Calculated properties

Task: estimate the HSE06@PBE result for a sheet of MgCdCl4 (-0.75% biaxial strain in its plane).
Answer: theoretical bandgap 5.76 eV

Q: What does DFT-HSE06 give for ordered Ge0.125Si0.875 in Amm2, orthorhombic (+0.5% [001] uniaxial strain)?
A: The theoretical bandgap is 1.11 eV.

Q: What does DFT (LDA) give for Mg1 Mn2 Se3 in Cmcm, orthorhombic?
A: The theoretical bandgap is 0.20 eV.

Task: estimate the HSE06@PBE result for 1T-HfSe2 in P-3m1 (+1.6% uniaxial strain along [11-20]).
Answer: theoretical bandgap 1.03 eV
When unstrained HfSe2 (1T octahedral layered, P-3m1) is measured, the band gap is 1.13 eV.

Task: estimate the mBJ result for Ga3Al3As5Sb in Cm.
Answer: theoretical bandgap 1.31 eV

Task: estimate the GW (G0W0@PBE) result for Ca1 In1 P2 Rb1 in P-4m2, tetragonal (-1.2% equibiaxial strain in (001)).
Answer: theoretical bandgap 1.68 eV

Q: What does DFT-HSE06 give for CuBr-IV (+1.5% equibiaxial strain in (001)) (remark: doubtful: the cell may not be fully relaxed)?
A: The theoretical bandgap is 2.43 eV.
Experimentally, unstrained CuBr (F-43m) has a band gap of 2.94 eV (298 K).

Task: estimate the DFT-PBE result for Al2NTe in R-3m.
Answer: theoretical bandgap 0.00 eV